According to SevenNet-l3i5 (machine-learned potential), PtSr2H4 (space group I4/mmm) (+2% biaxial strain parallel to (001), zero out-of-plane strain) has an energy relative to the unstrained cell of 3.463 meV/atom and a mean in-plane stress, positive in tension of 1.802 GPa.
According to r²SCAN, TiCdCu2S2Te2 (space group Fmm2) (at 2 GPa) has a computed band gap of 0.34 eV.
At the HISS level, MgAgCu2 (space group P4/mmm) shows a computed band gap of 0.00 eV.
According to r²SCAN, TaTi2Ge2Si4 (space group C222) has an electron-phonon coupling constant λ of 0.263 and an electrons' mean free path at 300 K of 13.57 nm.
At the HSE level, Ga3GdO6 (space group R3) shows a largest spin moment on one atom of 6.911 μB.
According to HSE, V3W2 (space group Fmmm) has a computed band gap of 0.00 eV.
According to MS-PBEl, CuPdS2 (space group Pmna) has a formation energy of -0.20 eV per atom.
Measurements on LaCsS2O8 (P21/c) find a volume of 15.53 Å³/atom (diffraction). At the HSE level, LaCsS2O8 (space group P-3m1) shows a volume of 20.2 Å³ per atom.
At the r2SCAN+SOC level, La2AgAu (space group R-3m) shows a density of states within about 0.2 eV of the Fermi level of 1.106 states/eV per atom and a mean Fermi velocity of 2.494 10⁵ m/s.
According to LDA, LuTiSi (space group P4/nmm) has a computed band gap of 0.00 eV.
In the lab, AlP (F-43m) shows a formation enthalpy of -164.5 kJ/mol (298 K, relative to white phosphorus). At the r²SCAN level, zinc blende aluminum phosphide (space group F-43m) shows a formation energy of -0.75 eV per atom.
According to PET-OMat-S (machine-learned potential), ordered MgS0.25Se0.25Te0.5 (space group Amm2) has a volume of 29.4 Å³ per atom.
At the BEEF-vdW level, Pt3Cd (space group P4/mmm) shows a bulk modulus of 167 GPa.
According to AM05, Bi2MgO6 (space group C2/m) has a volume of 14.2 Å³ per atom.
According to rVV10, Ge4F4IBr3 (space group Cm) has a volume of 23.0 Å³ per atom.
At the r²SCAN level, AuCo2Fe2Ti (space group Imm2) (+2% equibiaxial strain in (001)) (remark: doubtful) shows a magnetic moment of 1.23 μB per atom.
Experiment gives La2O3 (Ia-3) a volume of 18.62 Å³/atom (diffraction). According to PET-OMat-S (machine-learned potential), La2O3 (space group R-3c) has a volume of 17.9 Å³ per atom.
At the GGA-PBEsol level, Y2SiSe (space group P4/mmm) shows a volume of 23.5 Å³ per atom.
At the r²SCAN level, Al3Rh2Ir (space group Cmmm) shows an electron-phonon coupling constant λ of 0.112 and an electrons' mean free path at 300 K of 62.85 nm.
At the HSE level, ordered BaAl0.5Ga1.5Te4 (space group P-42m) shows a formation energy of -0.98 eV per atom.
According to r2SCAN+SOC, VNbMoP3 (space group R3) has a density of states within about 0.2 eV of the Fermi level of 0.489 states/eV per atom.
At the MS-PBEl level, ordered Rb0.5Li0.5CuBr2 (space group I222) shows an electron effective mass of 0.66 electron masses.
According to HSE, MnCo (space group Pm-3m) has a computed band gap of 0.00 eV.
At the HSE level, BiAu3Na2KSb (space group R3m) (remark: without LO-TO splitting) shows a highest zone-center phonon of 185 cm⁻¹.